First-principles data

* ZrO2 (P42/nmc), (100) surface, 5.4 Å film: GGA-PBEsol (remark: doubtful: it includes the strain energy of another functional's geometry) surface energy γ 1.80 J/m^2 [experiment: ZrO2 (tetragonal, P42/nmc): mean surface energy = 0.9 J/m² (powder, nanostructure, surface enthalpy, nanocrystalline, area from XRD crystallite size, oxide melt solution calorimetry)]
* rock-salt sodium fluoride: GGA-PBEsol longitudinal wave speed c$_{L}$ in a polycrystal 5.750 km/s, polycrystalline transverse sound velocity 3.386 km/s, elastic-constant Debye temperature T$_{D}$ 482.8 K [experiment: longitudinal speed of sound = 5.66 km/s (cubic, single crystal, 298 K), transverse speed of sound = 3.323 km/s (NaCl structure, polycrystal, derived from elastic constants and density, VRH average), Debye temperature = 492 K (from elastic constants at 4.2 K)]
* KYS2 (R-3m), As substituting for S, 7.14% As: GGA-PBE a-axis length 4.070 angstrom, c lattice constant 22.16 angstrom, average distance from the dopant site to its 3 nearest neighbors 2.897 angstrom, ΔV$_{atom}$/V$_{atom}$ 1.233 %
* SrRuO3 (Cmcm): GGA-PBEsol a-axis length 3.206 angstrom, unit-cell parameter b 9.982 angstrom, c lattice constant 7.389 angstrom
* AlB2-type manganese diboride, Cl$_{\mathrm{B}}$ center, 1 out of 16: GGA-PBE electronic density of states near the Fermi level (within about 0.4 eV) 0.403 states/eV per atom, spin polarisation in the vicinity of the Fermi level 1.98 %, total spin magnetic moment of the cell 0.149 μ_B, largest on-site spin moment 2.810 μ_B
* KBi4O6I (P6/mmm): GGA-PBEsol a-axis length 6.026 angstrom, c lattice constant 9.639 angstrom, crystallographic density D$_{x}$ 6.013 g/cm3, nearest-neighbor distance averaged over all atoms 2.353 angstrom, mean K–neighbor distance (12 nearest neighbors) 3.455 angstrom
* GaAl$_{3}$N$_{4}$ (Cm): GGA-PBE crystallographic density D$_{x}$ 3.928 g/cm3, nearest-neighbor distance averaged over all atoms 1.910 angstrom, a-axis length 11.54 angstrom, unit-cell parameter b 3.152 angstrom, c lattice constant 5.455 angstrom, ∠(a, c) of the conventional cell 118.2 degrees
* HfZrN2 (P-6m2), (11-20) surface, 9.4 Å film: GGA-PBE (remark: doubtful: it includes the strain energy of another functional's geometry) surface energy γ 2.50 J/m^2